At the PBEsol level, tetragonal MgLiRbF4 [P4/mmm] (under 2 GPa pressure) (remark: doubtful) shows a directionally averaged hole effective mass (harmonic mean) of 3.485 m_e.

At the r2SCAN+D3(BJ) level, trigonal ReW3S5Se3 [P3m1] shows a DOS near E_F (about ±0.4 eV) of 0.240 states/eV per atom.

At the PBE level, tetragonal AlGaSeO6 [P-421m] (remark: without LO-TO splitting) shows an ω_max(Γ) of 775 cm⁻¹.

According to optB88-vdW, bcc tin has a DOS near E_F (about ±0.4 eV) of 0.635 states/eV per atom.

At the PET-OMat-S (machine-learned potential) level, rhombohedral Fe3PdMn3 [R3] shows a lowest Γ-point phonon frequency excluding acoustic modes (imaginary reported as negative) of 125.1 cm⁻¹.

According to rVV10, trigonal MoTaSTe3 [P3m1] has an enthalpy of formation of -0.32 eV atom⁻¹.

At the r2SCAN level, trigonal ordered AlP0.5As0.5 [P3m1] shows a theoretical lowest direct bandgap of 2.606 eV.

At the PBE level, NiCuAl2 [P4/mmm] shows a bulk modulus B_0 of 138 GPa.

At the MS2 level, WMoN2 [P-6m2] shows a theoretical VBM–CBM gap of 0.00 eV.

Measurements on CaF2 (Fm-3m) find a highest zone-centre phonon of 323 cm⁻¹ (fluorite, single crystal, 300 K, Raman spectroscopy). At the PBEsol level, fluorite calcium fluoride (remark: without LO-TO splitting) shows an ω_max(Γ) of 319 cm⁻¹.

At the PBEsol level, monoclinic Cd2PbS3 [Cc] shows a minimum distance from Cd to its nearest neighbors of 2.523 Å and a longest Cd bond length in the first coordination shell of 2.543 Å.

When InBr (Cmcm) is measured, the formation enthalpy is -175.3 kJ/mol (298.15 K). According to LDA, InBr [Pm-3m] has an enthalpy of formation of -0.78 eV atom⁻¹.

According to PET-MAD-S 1.6 (machine-learned potential), Al2SeS [P-6m2] (remark: doubtful: it includes the strain energy of another functional's geometry) has an E − E(P-3m1 ordering) of -0.702 meV/atom.

According to PBEsol, orthorhombic Ag2Mg [Cmcm] has a ρ of 7.713 g/cm3, a mean nearest-neighbor separation of 2.814 Å, a cell parameter a of 8.803 Å, a b-axis lattice constant of 4.926 Å, a unit cell dimension c of 4.767 Å and a shortest Ag–X distance (X any atom) of 2.814 Å.

In the lab, HgTe (F-43m) shows a formation enthalpy of -32.2 kJ/mol (cubic, 298 K). At the PBE level, HgTe [F-43m] shows an enthalpy of formation of -0.16 eV atom⁻¹.

At the PBEsol level, a 2D sheet of InBi2Sb3S9 shows a mean nearest-neighbor separation of 2.661 Å, a vertical height h between the lowest and highest atoms of 6.528 Å, a cell parameter a of 3.882 Å, a b-axis lattice constant of 20.27 Å and a mean first-shell distance at the S site of 2.768 Å.

At the SevenNet-l3i5+D3(BJ) (machine-learned potential) level, rhombohedral HgBa2B2O6 [R-3m] shows a cell volume per atom of 14.4 Å³ per atom.

According to PBEsol, rhombohedral SnGeSi12 [R3m] ((0001) biaxial strain, ε = +1.5%) has a cell volume per atom of 21.6 Å³ per atom.

At the LAK level, FeSe [Cmme] (+2.4% biaxial strain in the (001) plane, other dimensions held) shows a maximum atom-resolved spin moment of 2.951 μ_B.

At the SevenNet-l3i5 (machine-learned potential) level, trigonal In3BN4 [P3m1] shows a cell volume per atom of 13.6 Å³ per atom.

At the SCAN level, orthorhombic GaInNAs [Pmm2] ((100) biaxial strain, ε = -2%) shows a theoretical VBM–CBM gap of 0.00 eV.

At the LDA level, trigonal ordered MoSe1.5Te0.5 [P3m1] ((0001) biaxial strain, ε = +1%) shows a directionally averaged hole effective mass (harmonic mean) of 1.011 m_e.

At the PBEsol level, orthorhombic Ni3Ir5Ge4 [Pmm2] (under 4 GPa pressure) shows a cell parameter a of 3.964 Å, a b-axis lattice constant of 5.289 Å, a unit cell dimension c of 7.564 Å, a ρ of 14.95 g/cm3, a mean nearest-neighbor separation of 2.438 Å and a minimum distance from Ni to its nearest neighbors of 2.305 Å.

In the lab, Fe5B2Si (I4/mcm) shows a saturation moment per atom of 1.169 μB (tetragonal Cr5B3-type, powder, 10 K, M(H) magnetisation). According to PBE, tetragonal Fe5B2Si [I4/mcm] has a magnetic moment of 1.09 μB/atom.